CsKH₂Cl₄ in I422 / DFT (r2SCAN) (remark: doubtful) / hole conductivity effective mass (directional harmonic mean) 1.460 mₑ
Rb₄NaLiB₂P₄ in Cm, fixed K₄NaLiB₂P₄ cell / WC / calculated minimum vertical band gap 1.992 eV
Li₅AsO₅ in C2/m / MACE-MPA-0 (machine-learned potential) / average volume per atom 9.2 Å³/atom
Ta2NbSe4 in Pm / PET-MAD-S 1.6 (machine-learned potential) / average volume per atom 21.8 Å³/atom
BaGdGe₂ in Cmcm / PET-OMat-S (machine-learned potential) / formation energy from the elements -0.70 eV atom⁻¹
Li₂O in Pnma, uniaxial strain ε = +1.5% along [001] / PET-MAD-S 1.6+D3(BJ) (machine-learned potential) / average volume per atom 7.3 Å³/atom [experimental value: unstrained Li2O (Fm-3m): volume = 8.26 Å³/atom (diffraction)]
In3P2As in P-4m2, P-4m2 order with 44% unlike pairs / GFN1-xTB (tight binding) / single-crystal elastic constant C44 24.25 GPa / Poisson's ratio (Hill) 0.359 / calculated Vickers hardness (empirical relation) 2.941 GPa / longitudinal sound speed in the polycrystalline material 4.238 km/s / vt (polycrystal) 1.988 km/s / θD from elastic constants 222.0 K
Ti₄Si₂CN in P-3m1 / DFT (r2SCAN) / single-crystal elastic constant C33 359.6 GPa / single-crystal elastic constant C44 159.3 GPa / Poisson's ratio (Hill) 0.217 / longitudinal sound speed in the polycrystalline material 8.818 km/s / vt (polycrystal) 5.298 km/s / θD from elastic constants 750.8 K
C₄H₅PO₄S in P-1 / rVV10 / formation energy from the elements -0.45 eV atom⁻¹
Li₂TeBr₆ in R-3 / HSE06+D3(BJ) / formation energy from the elements -1.18 eV atom⁻¹
Cd₅HgO₆ in C2/m / hybrid DFT (HSE06) (remark: doubtful) / calculated bandgap energy 0.24 eV
MoPd₄Ag in Pmmm, biaxially strained by +1.2% in the (010) plane / DFT (r2SCAN) / cell parameter a 2.798 Å / unit-cell edge length b 3.941 Å / c-axis length 8.399 Å / crystal density 11.29 g/cm^3 / mean nearest-neighbor separation 2.709 Å / distance from molybdenum to the closest atom in its first coordination shell 2.699 Å
KTlIn₂ICl₃ in Pm / DFT (LDA) (remark: doubtful) / hole conductivity effective mass (directional harmonic mean) 0.844 mₑ
half-Heusler YNiSb / DFT-PBEsol / calculated minimum vertical band gap 1.279 eV
Cs₂YbBrCl₃ in Cmmm / hybrid DFT (HSE06) (remark: 4f levels left out) / calculated bandgap energy 6.04 eV
CuAgGeS₃ in Cm, (001)-plane biaxial strain: -2.25%, cell clamped out of plane / DFT (r2SCAN) / elastic strain energy 10.49 meV atom⁻¹ / mean biaxial stress (tension positive) -3.698 GPa
SrSbAsO₆ in P312, +3% [1-100]/[0001] shear strain / DFT (r2SCAN) / calculated minimum vertical band gap 4.032 eV
C20H18 in C2 / PET-MAD-S 1.6+D3(BJ) (machine-learned potential) / average volume per atom 8.8 Å³/atom [experimental value: volume = 9.16 Å³/atom (130 K, diffraction)]
ordered In₀.₅Al₀.₅N in Pmc2₁ / DFT (LDA) / calculated minimum vertical band gap 1.328 eV [experimental value: In0.5Al0.5N (alloy, wurtzite, P63mc): optical gap = 2.56 eV (film, sputtered on sapphire, degenerate n-type 10^20-10^21 cm-3, Burstein-Moss shifted)]
Nb₄W₂PtCu in R-3m / DFT-PBEsol / single-crystal elastic constant C33 352.0 GPa / single-crystal elastic constant C44 45.34 GPa / Poisson's ratio (Hill) 0.384 / longitudinal sound speed in the polycrystalline material 4.856 km/s / vt (polycrystal) 2.106 km/s / θD from elastic constants 280.2 K
LiLu₂OsO₆ in P2₁/c, fixed LiLa₂OsO₆ cell / DFT-PBEsol / magnetic moment per atom 0.30 μB/atom
SnSeO in P3₁ / GLLB-SC / hole conductivity effective mass (directional harmonic mean) 1.449 mₑ
monoclinic Ag₂CO₃, uniaxial strain ε = +1% along [001] / hybrid DFT (HSE06) / average volume per atom 13.6 Å³/atom [experimental value: unstrained Ag2CO3 (P21/m): volume = 12.57 Å³/atom (diffraction)]
tetragonal SrSi₂ / r2SCAN+D3(BJ) / average volume per atom 22.3 Å³/atom [experimental value: volume = 22.63 Å³/atom (diffraction)]